Computed values

LDA predicts that the (11-20) surface of Pb2PF (space group R-3m) (8.3 Å thick) has a calculated lowest direct band-gap energy E_dir of 0.316 eV.
GGA-PBEsol gives hexagonal Gd2O3 (space group P-3m1) a maximum site-projected spin moment of 6.759 μ_B.
GGA-PBE predicts that the (100) surface of SnGeO4 (space group Cmmm) (16.3 Å thick) has a surface energy γ of 0.98 J m⁻².
LDA predicts that the (11-20) surface of Zn2SSe (space group R3m) (5.8 Å thick) (remark: doubtful: it includes the strain energy of another functional's geometry) has a surface energy γ of 0.60 J m⁻².
GGA-PBE gives the (10-10) surface of TaN (space group P63/mmc) (10.0 Å film) an electron work function of 4.33 eV. In the lab, TaN (phase not stated) shows a work function of 4.3 eV (film, approximate, gate metal).
PET-OMat-S (machine-learned potential) predicts that HfNiSi2 (space group Pmn2_1) has a lowest zone-center optical phonon frequency (negative if imaginary) of 78.77 cm^-1.
PBE+D2 predicts that GaAlNAs (space group P3m1) has a density of states N(E) averaged over approximately E_F ± 0.4 eV of 0.086 states/eV per atom.
PBE+D3(BJ) gives an ultrathin sheet of W2SSe3 (space group P2_1/m) (1 ML) (remark: doubtful) a conduction-band effective mass of 0.48 m_e.
r²SCAN+rVV10 predicts that the (010) surface of ZrTiN2O (space group Cc) (5.4 Å thick) (remark: doubtful: it includes the strain energy of another functional's geometry) has a surface energy γ of 1.67 J m⁻².
r²SCAN gives a neutral Mo antisite on the Ta site in TaWMoN3 (space group R3) (supercell of 24 atoms) a density of states N(E) averaged over approximately E_F ± 0.4 eV of 0.478 states/eV per atom.
r²SCAN+D3(BJ)-ATM predicts that neutral H in an interstitial position in SnGe4 (space group C2/m) (30-atom cell, Ge-rich growth conditions) (remark: doubtful: it includes the strain energy of another functional's geometry) has an energy of formation of 1.51 eV.
r²SCAN predicts that the (100) surface of LaNi2Ge2 (space group I4/mmm) (8.3 Å thick) has an electron work function of 3.94 eV.
RPBE predicts that HfZrFe4 (space group P-6m2) (remark: doubtful: it includes the strain energy of another functional's geometry) has an E_form of -0.24 eV per atom.
HSE06 predicts that the (100) surface of TiO2(B) (space group C2/m) (17.6 Å thick) has a valence band maximum below the vacuum level of 8.48 eV. Measurements on TiO2 (phase not stated) find an ionisation energy of 7.3 eV.
GGA-PBE gives InTe (space group C2/m) (remark: doubtful: the gap is so narrow that the bands may be crossed or inverted) a calculated lowest direct band-gap energy E_dir of 0.201 eV. In the lab, InTe (I4/mcm) shows a band gap of 0.22 eV (polycrystal, optical absorption).
GGA-PBEsol predicts that Si2CGe (space group Cm) has a minimum distance between any two atoms of 1.900 Å.
HSE06@PBE gives an ultrathin sheet of SnSSe (space group Cm) (1 ML) a calculated lowest direct band-gap energy E_dir of 1.610 eV.
PBE+U predicts that Cu-site Mg in ScCu2InO4 (space group P-3m1) (12.5% Mg substitution) (remark: doubtful) has a total spin moment per cell of 0.125 μ_B and a maximum site-projected spin moment of 0.009 μ_B.
LDA gives an ultrathin sheet of Bi4SSe5 (space group C2/m) (1 ML) (remark: doubtful: it includes the strain energy of another functional's geometry) an E_form of -0.32 eV per atom.
vdW-DF gives an ultrathin sheet of WMoS2Se2 (space group Cm) (1 ML) a calculated lowest direct band-gap energy E_dir of 1.697 eV. As measured, WMoS2Se2 (alloy, P63/mmc) has an optical gap of 1.74 eV (nanostructure, UV-Vis absorbance).
LDA predicts that ZrSn2GeSi2N8 (space group Pm) (remark: doubtful) has a directional harmonic mean hole mass ⟨1/m_h*⟩⁻¹ of 1.487 m_e.
r²SCAN predicts that C-site N (site 3 of 10) in TiSiC2 (space group Cm) (site fraction 1/20) has a lattice parameter a of 26.30 Å, a b-axis length of 3.195 Å, a lattice constant c of 5.559 Å, an average distance from the dopant site to its 4 nearest neighbors of 1.933 Å and a change in average atomic volume of -0.519 %.
optB88-vdW gives the (010) surface of PtNiCu2 (space group C2/m) (6.6 Å thick) a net magnetic moment μ of 0.10 μB/atom.
GGA-PBE predicts that an ultrathin sheet of Sb2Te3 has a valence band maximum below the vacuum level of 4.94 eV.
r²SCAN predicts that Sn substituting for Ga in Cu2InGaO4 (space group Pmma) (1 in 4) has a lattice parameter a of 11.56 Å, a b-axis length of 3.174 Å, a lattice constant c of 5.552 Å, an average distance from the dopant site to its 6 nearest neighbors of 2.108 Å and a change in average atomic volume of 3.713 %.
GGA-PBEsol gives a slab model of the (101) surface of Th2Al (about 11 Å thick, with yttrium in place of the outermost thorium) a mean nearest-neighbor separation of 3.016 Å, a vertical distance between the top and bottom atoms of 9.582 Å and a distance from a substituted site to the nearest host atom in the film of 2.977 Å.
GGA-PBE predicts that tetragonal BaTiO3 (space group P4mm) has a lattice parameter a of 3.991 Å and a lattice constant c of 4.181 Å. When it is measured, a = 3.99, c = 4.03 Å (tetragonal perovskite, 298 K, diffraction).
EAM (force field) gives FePtNi2 (space group Imma) a volume of 11.6 Å³ per atom.
WC gives a neutral O interstitial in Sc3AlN4 (space group P4/mmm) (32-atom cell) a calculated energy gap between occupied and unoccupied states of 0.143 eV.
r²SCAN predicts that O-site N (site 8 of 8) in VS2O8 (space group R3) (site fraction 1/24) has a lattice parameter a of 8.235 Å, a lattice constant c of 21.96 Å, a ⟨d_NN⟩ at the dopant site of 1.619 Å and a change in average atomic volume of -0.476 %.
rev-vdW-DF2 predicts that the (010) surface of HfTi3N2 (space group Amm2) (10.4 Å thick) has a calculated band-gap energy of 0.00 eV.
GGA-PBE predicts that Si-site Al (site 2 of 2) in HfSiC2 (space group P3m1) (site fraction 1/8) has a substitution energy E_sub of 0.94 eV.